trigonal Cs$_{3}$Sn$_{2}$PbI$_{9}$ (P$\bar{3}$m1) by SevenNet-0 (machine-learned potential) → average volume per atom 50.5 A^3/atom
tetragonal PbTiO$_{3}$ (P4mm) by LDA → average volume per atom 12.0 A^3/atom; vs experiment: volume 12.67 Å³/atom (158 K, diffraction)
triclinic LaYTa$_{2}$O$_{8}$ (P1) by GGA-PBEsol → average volume per atom 12.1 A^3/atom
monoclinic SnBiSbTe$_{4}$ (P2) by PET-OMat-S (machine-learned potential) → average volume per atom 36.3 A^3/atom
tetragonal Sr$_{2}$MgN$_{2}$ (I4/mmm) by GGA-PBEsol (remark: doubtful: it relaxed to a cell whose proportions differ from the given one's by over 8%) → average volume per atom 19.7 A^3/atom
cubic TcNi$_{3}$ (Pm$\bar{3}$m) by MACE-MPA-0 (machine-learned potential) → average volume per atom 12.0 A^3/atom
wurtzite CdS (P63mc) by GGA-PBE → average volume per atom 26.0 A^3/atom; vs experiment: volume 25.12 Å³/atom (diffraction)
cubic BaSr$_{3}$S$_{4}$ (Pm$\bar{3}$m) by PET-MAD-S 1.6 (machine-learned potential) → average volume per atom 29.1 A^3/atom
orthorhombic SnGe (Imm2) by GGA-PBE → average volume per atom 30.0 A^3/atom
ScGaN2 (P4/mmm) by GGA-PBE → average volume per atom 10.8 A^3/atom
Ga6AsP4N (P1) by GGA-PBE → average volume per atom 19.5 A^3/atom
cubic Mg$_{3}$Sb$_{2}$ (Pn$\bar{3}$m) by SCAN → average volume per atom 28.9 A^3/atom; vs experiment: Mg3Sb2 (P-3m1): volume 26.18 Å³/atom (diffraction)
orthorhombic SnGeSi$_{2}$O$_{8}$ (Imm2) by r²SCAN → average volume per atom 9.2 A^3/atom
orthorhombic W$_{3}$Mo (Cmmm) by GGA-PBE → average volume per atom 16.1 A^3/atom
monoclinic Ti$_{5}$Te$_{2}$Se$_{2}$ (C2/m) by GGA-PBEsol → average volume per atom 18.9 A^3/atom
rhombohedral YbTlSSe (R3m) by PET-OMat-S (machine-learned potential) (remark: doubtful: it relaxed to a cell whose proportions differ from the given one's by over 8%) → average volume per atom 27.2 A^3/atom
cubic CuAl$_{3}$ (Pm$\bar{3}$m) by GGA-PBEsol → average volume per atom 14.7 A^3/atom
hexagonal Ga$_{2}$AuBi$_{3}$ (P6/mmm) by GGA-PBEsol → average volume per atom 24.8 A^3/atom
trigonal Cs$_{2}$ZrF$_{6}$ (P$\bar{3}$m1) by PET-MAD-S 1.6 (machine-learned potential) → average volume per atom 19.5 A^3/atom; vs experiment: volume 19.81 Å³/atom (diffraction)
tetragonal Al$_{4}$AsP$_{3}$O$_{16}$ (I$\bar{4}$) by GGA-PBE → average volume per atom 16.2 A^3/atom
Rh2LiAuPb8 (P422) by GGA-PBEsol → average volume per atom 22.7 A^3/atom
tetragonal YScCu$_{2}$ (P4/mmm) by LDA → average volume per atom 17.6 A^3/atom
thortveitite-type In$_{2}$Si$_{2}$O$_{7}$ by LDA → average volume per atom 11.8 A^3/atom; vs experiment: volume 11.89 Å³/atom (300 K, diffraction)
zincblende InN by PET-OMat-S (machine-learned potential) → average volume per atom 16.1 A^3/atom; vs experiment: InN (P63mc): volume 15.39 Å³/atom (diffraction)